Computed values

r²SCAN+U run on Ra2TiTcO6 in Fm-3m finished: computed least direct gap = 0.91 eV
r²SCAN+D3 run on P2NHBr6 in No. 1 finished: formation energy = -0.32 eV per atom
r2SCAN run on LaBiAl2O6 in Pc finished: formation energy = -2.93 eV per atom
r2SCAN run on Mn5SiC in Cmcm finished: largest atomic moment = 3.68 μB, magnetisation = 0.80 T, size of the spin polarisation at Fermi level = 24 %, lead of parallel spins over the best other order = -121 meV per magnetic atom; vs measured: Mn5SiC (Cmc21): ordered moment 2.42 μB (for Mn, the largest of six sites, at 4 K, by neutron diffraction, on a powder), net moment 0.3 μB/atom (at 3 K, by magnetisation measurements, on a powder)
the RPA on the volume (on PBEsol's orbitals) run on TlIn3Te6 in No. 8 finished: volume by the RPA = 40.79 Å³ per atom
r2SCAN run on LiMg5Ni2O8 in No. 123 finished: density = 4.35 g/cm³, energy above competing phases = 50 meV/atom, cohesive energy = 4.99 eV/atom, states at Fermi level = 0.18 per eV per atom
DD-RSH-CAM with spin-orbit coupling run on defect chalcopyrite CdAl2S4 in No. 82 finished: computed excess of the least direct gap over the band gap by DD-RSH-CAM = 0.04 eV
constrained RPA (on r²SCAN's bands without spin) run on VMoO5 in No. 85, bands: r2scan finished: repulsion U in the frontier d bands by constrained RPA = 2.1 eV, ratio U/W of the frontier d bands by constrained RPA = 1.98, ratio of the cost of moving an electron between two ions to its orbitals' spread by hopping = 2.14